Within MACE-MPA-0 (machine-learned potential), K$_2$Cd in P6/mmm is found to have a formation energy of 0.1 eV/atom.
Ru$_6$CoSi$_7$ in P4/mmm was studied in GGA-PBEsol, where its formation energy equals -0.7 eV/atom.
Within SevenNet-l3i5 (machine-learned potential), Zr$_5$FeZn$_4$ in P4/mmm (remark: doubtful: it relaxed to a cell whose proportions differ from the given one's by over 8%) is found to have a lowest optical phonon at the zone centre (negative if imaginary) of 22.64 cm⁻¹.
Ti$_4$Rh$_4$AsP$_3$ in P$\bar{4}$3m was studied in r²SCAN, where its volume equals 16 Å³/atom.
Within r²SCAN+D3(BJ), N$_2$Te$_3$O in Cc is found to have a density of 5.895 g/cm³, a mean distance to the nearest neighbour of 1.966 Å, a lattice constant a of 9.092 Å, a lattice constant b of 9.182 Å, a lattice constant c of 6.759 Å and a β of the conventional cell of 121.5 °.
RbAu2PSe4 in I222 (+2.25% biaxial strain in the (001) plane, other dimensions held) was studied in r²SCAN (remark: doubtful), where its mean electron effective mass equals 0.38 m_e.
Within rev-vdW-DF2, ZnSnSSe in P6$_3$mc ((0001) in-plane biaxial strain of +1%) is found to have a hole mass (harmonic mean over directions) of 0.575 m_e, an energy relative to the unstrained cell of 1.206 meV/atom and a mean in-plane stress, positive in tension of 0.799 GPa.
CaRu2S5O in Cm (+2% uniaxial strain along [100]) was studied in GGA-PBEsol, where its volume equals 16 Å³/atom.
Within PET-OMat-S (machine-learned potential), IrNiCuAl in Pmmm is found to have a shear modulus (Hill average) of 52.63 GPa, a Young's modulus (Hill average) of 144.8 GPa, a Poisson's ratio (Hill average) of 0.376, a longitudinal speed of sound in a polycrystal of 4.854 km/s, a transverse speed of sound in a polycrystal of 2.167 km/s and an elastic Debye temperature of 312.4 K.
Ag3Au3In2 in C2 was studied in SOGGA (remark: doubtful), where its density of states within about 0.4 eV of the Fermi level equals 0.321 states/eV per atom.
Within rVV10, C$_{10}$H$_8$I$_2$N$_2$Pt in C2/c (at a pressure of 2 GPa) (remark: doubtful: the cell may not be fully relaxed) is found to have a mean electron effective mass of 2.64 m_e.
Zn$_6$S$_2$SeTe$_3$ in P3m1 was studied in Stillinger-Weber (force field), where its bulk modulus equals 89 GPa.
Within r²SCAN, KAuS$_2$ in Cmcm is found to have a formation energy of -0.7 eV/atom.
Within MACE-MPA-0 (machine-learned potential), HfMoZr$_4$N$_6$ in Pm (-1.2% [001] uniaxial strain) is found to have an energy relative to the unstrained cell of 1.368 meV/atom and a uniaxial stress, positive in tension of -3.082 GPa.
Ag2ReF6 in P-3m1 was studied in OFR2, where its mean electron effective mass equals 0.51 m_e.
Within r²SCAN, Rb$_4$ZrTiBi$_4$ in I222 is found to have a volume of 44 Å³/atom.
RuRh$_8$ in I4/mmm (+2% biaxial strain in (001), no Poisson relaxation) was studied in GGA-PBEsol, where its density of states within about 0.2 eV of the Fermi level equals 1.170 states/eV per atom, its energy relative to the unstrained cell equals 21.18 meV/atom and its mean in-plane stress, positive in tension equals 12.27 GPa.
Within DFT-LDA, PtGeS in Pca2$_1$ (remark: doubtful: it includes the strain energy of another functional's geometry) is found to have a formation energy of -0.7 eV/atom.
Within TM, a sheet of Hf3TiS8 is found to have a calculated band gap of 0.9 eV.
Within optPBE-vdW, BiInF$_6$ in P$\bar{3}$ is found to have a calculated band gap of 3.1 eV.
C$_7$H$_5$NS$_5$ in P$\bar{1}$ (-1.5% [100] uniaxial strain, lateral dimensions fixed) was studied in rVV10, where its hole mass (harmonic mean over directions) equals 1.272 m_e.
PuGe in Pnma ((100) in-plane biaxial strain of +1.5%) was studied in HSE12, where its density of states within about 0.2 eV of the Fermi level equals 0.282 states/eV per atom, its spin polarisation near the Fermi level equals 6.39 % and its largest spin moment on one atom equals 5.018 μB.
Within HSE, InAl$_5$SbAs$_5$ in P3m1 (at a pressure of 2 GPa) is found to have a calculated smallest direct gap of 1.399 eV and a median energy of the optical transitions of 5.138 eV.
Within PET-OMat-S (machine-learned potential), Ba$_3$Al$_2$GeSi in C2/c is found to have a volume of 32 Å³/atom.
Within optB88-vdW, wolframite-type InVO4 in P2/c (+2% biaxial strain in the (100) plane) is found to have a hole mass (harmonic mean over directions) of 1.144 m_e.
Within HSE06+D3, TeAsCl in P3m1 is found to have a calculated smallest direct gap of 1.827 eV.
Ba$_6$Se$_4$S in C2/m ((100) in-plane biaxial strain of -1%) was studied in PET-OMat-S (machine-learned potential), where its volume equals 39 Å³/atom.
In the lab, C6H6S6 (P21/c) shows a = 8.111, b = 6.146, c = 10.242 Å (293 K, X-ray diffraction, on the paper's own axes). C$_6$H$_6$S$_6$ in P2$_1$/c (at a pressure of 4.5 GPa) was studied in HSE06+D3, where its lattice constant a equals 7.621 Å, its lattice constant b equals 5.739 Å, its lattice constant c equals 9.457 Å, its density equals 2.216 g/cm³, its mean distance to the nearest neighbour equals 1.306 Å and its shortest distance from C to its first shell of neighbours equals 1.081 Å.
Li$_2$TaBiO$_6$ in R3 (shear strain of +1.5% between the [0001] and [11$\bar{2}$0] directions) was studied in HSE, where its calculated smallest direct gap equals 3.161 eV and its median energy of the optical transitions equals 7.526 eV.
Within r²SCAN, Cs$_2$SrClI$_3$ in Immm is found to have a volume of 51 Å³/atom.
Within GGA-PBEsol, LaPtGaN in P4/nmm (+2.4% uniaxial strain along [100]) is found to have a volume of 17 Å³/atom.
Al2TeSe in P3m1 was studied in r²SCAN+D3(BJ), where its elastic constant C33 equals 29.20 GPa, its elastic constant C44 equals 8.13 GPa and its Poisson's ratio (Hill average) equals 0.242.